r²SCAN+rVV10 run on PtHg2GaPb2 (R-3m), Al_Pt, 1-in-4 replacement finished: density of states within about 0.4 eV of the Fermi level = 0.392 states/eV per atom
revTPSS run on YSc2In2N5 (I4mm), (110) surface, t_film = 7.0 Å finished: ionization energy = 3.8 eV
DFT-r2SCAN run on GeBiAsSe4, two-dimensional crystal (remark: doubtful) finished: electron affinity = 4.8 eV
DFT-PBEsol run on LiNbO3-type lithium tantalate, (11-20) surface, t_film = 5.1 Å finished: surface energy = 1.1 J/m²
DFT-PBEsol run on ordered Sn0.5Ge0.5 (Pmma), V_Ge×, 32-atom supercell, Ge-rich conditions (remark: doubtful: it includes the strain energy of another functional's geometry) finished: formation energy = 1.4 eV
PET-OMat-S (machine-learned potential) run on kochkarite (PbBi4Te7) (P-3m1), Pb_Te× (site 4 of 4), pure-element reservoirs, 36-atom supercell (remark: doubtful: it includes the strain energy of another functional's geometry) finished: formation energy = 1.8 eV
DFT-PBE run on Cd2P3Cl (C2/c) finished: calculated smallest direct gap = 1.591 eV
DFT-r2SCAN run on B2SbAs (R3m) finished: calculated band gap = 0.8 eV
DFT (LDA) run on PbFI, Au_Pb in a sheet, +1.5% in-plane biaxial strain, 1 in 8 substituted finished: substitution energy = 3.5 eV
HSE06@PBE run on HgTe (P3221) finished: calculated smallest direct gap = 1.023 eV; vs measured: HgTe (F-43m): band gap = 0 eV (a semimetal, at an unstated temperature)
MACE-MPA-0 (machine-learned potential) run on Ti4NbRu5 (P4/m), (101) surface, t_film = 5.6 Å finished: surface energy = 2.6 J/m²
DFT-r2SCAN run on NbNiAl2 (I-4m2) finished: density of states within about 0.2 eV of the Fermi level = 0.831 states/eV per atom, mean Fermi velocity = 3.153 10⁵ m/s